Calculated properties

Task: estimate the HSE06@PBE result for a neutral missing O atom (VO) (next to 1 Ge) in GeHf2O8Si (I-4) (supercell size: 24 atoms).
Answer: theoretical largest gap near E_F 4.440 eV and theoretical E_LUMO − E_HOMO 4.440 eV

Task: estimate the DFT-HSE06 result for a neutral Zn-on-Al antisite in Zn2GaAl3O8 (R-3m) (28-atom cell).
Answer: theoretical largest gap near E_F 3.798 eV, theoretical E_LUMO − E_HOMO 0.205 eV, total spin moment per cell 1 μ_B and largest on-site spin moment 0.174 μ_B

Q: What does PBE0 give for zinc-blende SnC (F-43m)?
A: The theoretical largest gap near E_F is 2.328 eV and the theoretical E_LUMO − E_HOMO is 2.328 eV.

Task: estimate the DFT-PBEsol result for Sb substituting for Se in Cd3ZnSe4 (P-43m) (1 in 16).
Answer: theoretical largest gap near E_F 0.300 eV and theoretical E_LUMO − E_HOMO 0.000 eV

Task: estimate the HSE06@PBE result for cubic diamond (C).
Answer: theoretical largest gap near E_F 5.269 eV and theoretical E_LUMO − E_HOMO 5.269 eV
In experiments on it, the band gap is 5.4 eV (diamond, 298 K).

Q: What does HSE06@PBE give for kotoite (B2Mg3O6)?
A: The theoretical largest gap near E_F is 7.286 eV and the theoretical E_LUMO − E_HOMO is 7.286 eV.

Q: What does HSE06@PBE give for Al4As3InP2 (R3m)?
A: The theoretical largest gap near E_F is 1.413 eV and the theoretical E_LUMO − E_HOMO is 1.413 eV.

Task: estimate the DFT-PBEsol result for Zn replacing Al (ZnAl) (site 2 of 3) in ordered Ga0.5Al0.5N (P3m1) (dopant: Zn, 8.33%) (remark: doubtful: the moment doesn't fit the electron count, so bands are partly filled on this k-mesh).
Answer: theoretical largest gap near E_F 2.267 eV and theoretical E_LUMO − E_HOMO 0.000 eV

Task: estimate the optB88-vdW result for CdMgS4Zn2 (Amm2).
Answer: theoretical largest gap near E_F 2.038 eV and theoretical E_LUMO − E_HOMO 2.038 eV

Q: What does DFT-HSE06 give for Sn replacing Zn (SnZn) (site 2 of 3) in ordered Cd0.25Zn0.75O (Pm) (ε_biaxial = -1.5%, strain plane (001) in the ordered-cell basis, doping level 1/12)?
A: The theoretical largest gap near E_F is 1.224 eV and the theoretical E_LUMO − E_HOMO is 1.224 eV.
Experiment gives Cd0.25Zn0.75O (alloy, P63mc) a band gap of 2.46 eV (film, near-band-edge luminescence).

Task: estimate the DFT-PBE result for Zr substituting for Sc in ScGaAlN3 (P3m1) (1 in 4).
Answer: theoretical largest gap near E_F 1.096 eV and theoretical E_LUMO − E_HOMO 0.000 eV

Q: What does DFT-PBE give for a sheet of MoSe2?
A: The theoretical largest gap near E_F is 1.582 eV and the theoretical E_LUMO − E_HOMO is 1.582 eV.

Q: What does PBE+D3 give for Cu replacing Cd (CuCd) (site 1 of 2) in Cd2MgO4Zn (P3m1) (site fraction 1/8) (remark: doubtful: the moment doesn't fit the electron count, so bands are partly filled on this k-mesh)?
A: The theoretical largest gap near E_F is 0.376 eV and the theoretical E_LUMO − E_HOMO is 0.000 eV.

Task: estimate the PBE0 result for a neutral missing As atom (VAs) in Al3AsP2 (P3m1) (supercell size: 24 atoms) (remark: doubtful).
Answer: theoretical largest gap near E_F 0.911 eV, total spin moment per cell 0.500 μ_B and largest on-site spin moment 0.040 μ_B

Task: estimate the DFT (LDA) result for neutral Al on the In site (AlIn) (site 2 of 2) in AlGa2In2N5 (R3m) (supercell size: 40 atoms).
Answer: theoretical largest gap near E_F 0.888 eV and theoretical E_LUMO − E_HOMO 0.888 eV

Task: estimate the DFT-r2SCAN result for La3YO6 (Pm).
Answer: theoretical largest gap near E_F 4.224 eV and theoretical E_LUMO − E_HOMO 4.224 eV

Task: estimate the RPBE result for a neutral missing P atom (VP) in ordered In0.5Al0.5P (P-4m2) (supercell size: 32 atoms).
Answer: theoretical largest gap near E_F 1.061 eV and theoretical E_LUMO − E_HOMO 0.000 eV
In experiments on In0.5Al0.5P (alloy, F-43m), the smallest direct gap is 2.61 eV (film, 6e+17 carriers per cm³, p-type cladding layer in laser structure, photoreflectance).

Q: What does revPBE+D3(BJ) give for ordered SnS1.5Se0.5 (P3m1) (ε_biaxial = +1%, strain plane (0001))?
A: The theoretical largest gap near E_F is 0.773 eV and the theoretical E_LUMO − E_HOMO is 0.773 eV.

Q: What does DFT-PBE give for vanadium replacing Sb in O5SbTa (Pm) (site fraction 1/4)?
A: The theoretical largest gap near E_F is 1.161 eV and the theoretical E_LUMO − E_HOMO is 1.161 eV.

Q: What does DFT-PBEsol give for Bi substituting for S in a sheet of In6TeSe3S2 (1 in 6) (remark: doubtful: the moment doesn't fit the electron count, so bands are partly filled on this k-mesh)?
A: The theoretical largest gap near E_F is 1.189 eV and the theoretical E_LUMO − E_HOMO is 0.000 eV.

Q: What does DFT-r2SCAN give for a neutral missing Se atom (VSe) in MoS2Se2W (P-6m2) ((0001) biaxial strain ε = -1.5% (indexed on the ordered crystal's axes), 24 atoms per cell)?
A: The theoretical largest gap near E_F is 0.422 eV and the theoretical E_LUMO − E_HOMO is 0.422 eV.
As measured, MoS2Se2W (alloy, P63/mmc) has an optical gap of 1.74 eV (nanostructure, UV-Vis absorbance).

Q: What does DFT-PBEsol give for Ga replacing Zn (GaZn) in LiNbO3-type O3TiZn (site fraction 1/8)?
A: The theoretical largest gap near E_F is 2.892 eV and the theoretical E_LUMO − E_HOMO is 0.000 eV.
In the lab, undoped O3TiZn (R-3) shows a band gap of 3.1 eV.

Task: estimate the PBE0 result for a neutral Ge interstitial (Ge_{i}) in ordered Si0.5Ge0.5 (Pmna) ((001)-oriented, in-plane biaxial strain of -3%, supercell size 32 atoms).
Answer: theoretical largest gap near E_F 1.019 eV and theoretical E_LUMO − E_HOMO 1.019 eV
In experiments on Si0.5Ge0.5 (alloy, amorphous), the optical gap is 1.43 eV (film, hydrogenated a-Si,Ge:H, about 50 at.% Ge, magnetron sputtered, Tauc plot).

Q: What does r²SCAN+rVV10 give for Ge3Si11 (Cm)?
A: The theoretical largest gap near E_F is 0.639 eV and the theoretical E_LUMO − E_HOMO is 0.639 eV.

Q: What does HSEsol give for a neutral missing N atom (VN) in wurtzite AlN (P63mc) (supercell size: 36 atoms)?
A: The theoretical largest gap near E_F is 3.690 eV and the theoretical E_LUMO − E_HOMO is 0.000 eV.
Measurements on undoped AlN (wurtzite, P63mc) find a band gap of 6.28 eV (300 K).

Q: What does PBEsol+D3 give for a neutral missing Mg atom (VMg) in ringwoodite (Mg2O4Si) (supercell size: 28 atoms)?
A: The theoretical largest gap near E_F is 4.548 eV and the theoretical E_LUMO − E_HOMO is 0.000 eV.
Experimentally, undoped Mg2O4Si (forsterite, Pnma) has an optical gap of 7.5 eV (single crystal, onset of absorption, possibly excitonic, band gap may be higher, optical transmission).

Task: estimate the HSE03 result for Al replacing Si (AlSi) (site 3 of 3) in C2HfSi (P3m1) (site fraction 1/9).
Answer: theoretical largest gap near E_F 1.099 eV and theoretical E_LUMO − E_HOMO 0.000 eV

Q: What does BLYP+D3 give for GaIn2P3 (P3m1)?
A: The theoretical largest gap near E_F is 0.427 eV and the theoretical E_LUMO − E_HOMO is 0.427 eV.

Q: What does DFT-PBE give for GeN2OSi (Cc)?
A: The theoretical largest gap near E_F is 3.759 eV and the theoretical E_LUMO − E_HOMO is 3.759 eV.

Task: estimate the DFT (LDA) result for a neutral missing Hf atom (VHf) in HfO4Sn (P21/m) (supercell size: 24 atoms).
Answer: theoretical largest gap near E_F 1.987 eV and theoretical E_LUMO − E_HOMO 0.000 eV

Task: estimate the DFT-r2SCAN result for C replacing N (CN) (next to 6 Sc) in AlN6Sc5 (C2/m) (site fraction 1/12).
Answer: theoretical largest gap near E_F 0.313 eV and theoretical E_LUMO − E_HOMO 0.000 eV

Task: estimate the DFT-PBEsol result for Ta replacing Ti (TaTi) in rutile (O2Ti) (12.5% Ta-doped, under -1% (001) epitaxial strain).
Answer: theoretical largest gap near E_F 2.078 eV and theoretical E_LUMO − E_HOMO 0.000 eV
In the lab, undoped O2Ti (rutile, P42/mnm) shows a band gap of 3.0 eV (bulk).